hybrid DFT (HSE06) predicts that BIBO (BiBO) has an εs of 7.9. In experiments on it, the static permittivity is 13.8 (α, single crystal, 298 K, component eps33, constant stress).
DFT (r2SCAN) predicts that melilite-type BeCa₂Si₂O₇ has an εs of 8.3.
DFT (r2SCAN) gives Ruddlesden-Popper ZrBa₂O₄ (I4/mmm, no. 139) an εs of 35.6.
r²SCAN+U, with PBEsol+U's ε∞ predicts that quadruple perovskite Fe₄Cu₃NdO₁₂ has an εs of 28.3.
r²SCAN, with HSE06's ε∞ predicts that SrRu₂O₆ (strontium ruthenium oxide) (P3̄1m, no. 162) has an εs of 18.2.
r²SCAN+rVV10 gives NaInSe₂ (sodium indium selenide) (Fd3̄m, no. 227) an εs of 15.6.
r²SCAN+rVV10 gives Na₅P₃O₁₀·6H₂O (P1̄, no. 2) an εs of 5.2.
r²SCANh gives ZnNa₂GeO₄ (Pc, no. 7) an εs of 5.9.
DFT (r2SCAN) gives wurtzite aluminium nitride an εs of 8.2. In the lab, it shows a static permittivity of 8.5 (wurtzite, 300 K).
hybrid DFT (HSE06) predicts that rubidium pentafluoroantimonate(III) (Cmcm, no. 63) has an εs of 7.7.
PBE0 gives Na2MgHf(PO4)2(SO4) (Cc) an εs of 8.5.
DFT (r2SCAN) predicts that hafnium dioxide (Pca2₁, no. 29) has an εs of 21.7. In the lab, HfO2 (orthorhombic ferroelectric, Pca21) shows a static permittivity of 30 (approximate value, polycrystalline film).
r²SCANh gives Y₂Te₄O₁₁ (C2/c, no. 15) an εs of 21.2.
DFT (r2SCAN) gives orthorhombic perovskite strontium zirconium oxide (Pnma, no. 62) an εs of 35.7. When SrZrO3 (Pnma) is measured, the static permittivity is 30 (ceramic, at 11 GHz).
PBE0 predicts that BaSrDy₄O₈ (barium strontium dysprosium oxide) (Pmc2₁, no. 26) has an εs of 19.9.
PBE0 gives BaBi₂O₆ (barium bismuth oxide) (P3̄1m, no. 162) an εs of 11.2.
hybrid DFT (HSE06) predicts that Ti₂Si₂O₇ (C2/m, no. 12) has an εs of 9.2.
r²SCAN+rVV10 gives BiSbTeSe₂ (R3m, no. 160) an εs of 78.1. In experiments on BiSbTeSe2 (alloy, R-3m), the static permittivity is 200 (in the basal plane, Drude-Lorentz fit of far-infrared reflectivity).
DFT (r2SCAN) predicts that α-SrSiO3 (C2/c) has an εs of 7.2. As measured, SrSiO3 (C2/c) has a static permittivity of 7 (approximate value).
hybrid DFT (HSE06) predicts that CuCdGaS₃ (copper cadmium gallium sulfide) (C222₁, no. 20) has an εs of 8.9.
r²SCANh predicts that Ga₂BAs₃O₁₂ (P6₃/m, no. 176) has an εs of 7.2.
PBE0 gives Cd2TeO5 (C2/c) an εs of 16.8.
r²SCAN0 gives Na₃LuP₂O₈ (C2/m, no. 12) an εs of 13.2.
r²SCAN+U, with PBEsol+U's ε∞ predicts that FeMnBiSrO₆ (R3, no. 146) has an εs of 47.1.
r²SCANh predicts that DyOF (R-3m) has an εs of 11.8.
r²SCAN+rVV10, with HSE06's ε∞ predicts that Na2MnSnS4 (C2) has an εs of 9.3.
DFT (r2SCAN) predicts that fluorite cerium(IV) oxide has an εs of 28.5. As measured, CeO2 (Fm-3m) has a static permittivity of 26 (cubic).
r²SCANh predicts that Na2Ta4O11 (R-3c) has an εs of 51.5.
r²SCANh predicts that Bi₂MgSnO₆ (bismuth magnesium tin oxide) (R3, no. 146) has an εs of 30.2.
r²SCANh predicts that CaIn2O4 (Pnma) has an εs of 18.4.
r²SCAN0 predicts that CaHgO₂ (calcium mercury oxide) (R3̄m, no. 166) has an εs of 6.7.
DFT (r2SCAN) predicts that Al₃Sr₃Ge₂SbO₁₄ (P321, no. 150) has an εs of 10.5.